Fe5HfS6 (P-31m) / DFT-HSE06 (remark: not the ground state; doubtful) / calculated band gap: 0.42 eV
HfCuZn6 (P4/mmm) / DFT-PBEsol / lowest optical phonon at the zone centre (negative if imaginary): 48.83 cm⁻¹
ordered Cd0.75Hg0.25O (Pm-3m) / rMS-RPBEl / volume: 13.9 Å³ per atom
NaAsS2 (C2/c) / DFT-HSE06 / calculated band gap: 1.83 eV [experiment: NaAsS2 (P21/c): band gap 2.23 eV]
AuK5Sb2 (R-3m) / TPSSh / calculated smallest direct gap: 1.666 eV
CaZn3Se4 (P-43m) / DFT-r2SCAN / mean lattice thermal conductivity at 300 K: 3.854 W/(m K) / mean lattice thermal conductivity at 300 K with a single isotope of each element: 3.950 W/(m K)
TiHfSi (I4/mmm) / DFT-HSE06 / density of states within about 0.2 eV of the Fermi level: 0.713 states/eV per atom
SrGe4O9 (C2), using the CaGe4O9 cell parameters / DFT-PBEsol / calculated band gap: 3.36 eV